Computed values

| Formula | Space group | System | lab value | Functional | Atomic volume [Å³/atom] |
|---|---|---|---|---|---|
| AuAg₈In₂Sb | Amm2 | -1.6% biaxial strain in the (001) plane | - | PBE | 19.3 |
| ScAl₃O₆ | Cm | +2.4% biaxial strain in the (100) plane | - | PBEsol | 10.6 |
| ZnAuAlO₄ | R3m | at 8 GPa | - | PBEsol | 10.9 |
| MgZnO₂ | P3m1 | -2% uniaxial strain along [0001] | - | rigid-ion Morse (force field) | 11.8 |
| Ni₂GeSi | P2₁/m | - | - | PBEsol | 12.5 |
| BAlN₂ | P4̄m2 | - | - | PBEsol | 8.1 |
| TiSiC₂ | P3m1 | P3m1 order with 25% unlike pairs | - | PBEsol | 11.6 |
| 10H-zinc monosulfide | - | -0.5% uniaxial strain along [11-20] | unstrained ZnS (10-layer polytype, P63mc): volume 19.76 Å³/atom (diffraction) | PBEsol | 19.2 |
| dicobalt boride | I4/mcm | - | volume 8.85 Å³/atom (diffraction) | PBEsol | 8.4 |
| manganous oxide | R3̄m | - | MnO (Fm-3m): volume 10.99 Å³/atom (diffraction) | PBE | 10.9 |
| Ti₃Al₅ | Pmmm | -1% uniaxial strain along [100] | - | EAM (force field) | 16.6 |
| AlBAs₂ | P3m1 | - | - | SevenNet-l3i5 (machine-learned potential) | 18.9 |
| Fe₂Pt₃Ni₃ | P4mm | -1% biaxial strain in the (001) plane | - | EAM (force field) | 12.2 |
| Mo4Se3Te5 | Pm | -2% biaxial strain in the (001) plane | - | PBE+D3(BJ) | 22.5 |
| Hf3Zr2N5 | R-3m | - | - | PBEsol | 11.5 |
| MgCdZn₂Se₄ | Pm | +0.8% biaxial strain in the (001) plane | - | PET-MAD-S 1.6+D3(BJ) (machine-learned potential) | 24.9 |